Calculated properties

Calculations on a sheet of tantalum sulfide TaS2 (180°-twisted bilayer, S-on-S stacking) with PBE+D3(BJ) yield a lattice constant a of 3.306 Å, a ⟨d_NN⟩ of 2.469 Å, a separation of the outermost nuclei along the surface normal of 9.632 Å and a centre-to-centre interlayer spacing of 6.493 Å.
With DFT (r2SCAN), we obtain for the tantalum molybdenum nitride TaMoN2 (#187) a lattice constant a of 2.910 Å, a unit-cell edge length c of 5.724 Å, a density ρ of 12.06 g/cm^3, a ⟨d_NN⟩ of 2.207 Å and an average distance from Mo to its 6 nearest neighbors of 2.207 Å.
Calculations on the calcium magnesium antimonide CaMg2Sb2 (#164) with DFT (r2SCAN) yield a lattice constant a of 4.663 Å, a unit-cell edge length c of 7.576 Å, a density ρ of 3.867 g/cm^3, a ⟨d_NN⟩ of 2.934 Å and an average distance from Sb to its 7 nearest neighbors of 3.041 Å. Experimentally, it has a = 4.649, c = 7.561 Å (polycrystal, powder X-ray diffraction) and a density of 3.95 g/cm³ (Al2CaSi2 type, direct density measurement).
With rVV10, we obtain for a sheet of PbGeSe2Te a lattice constant a of 3.962 Å, a ⟨d_NN⟩ of 2.799 Å and a separation of the outermost nuclei along the surface normal of 7.802 Å.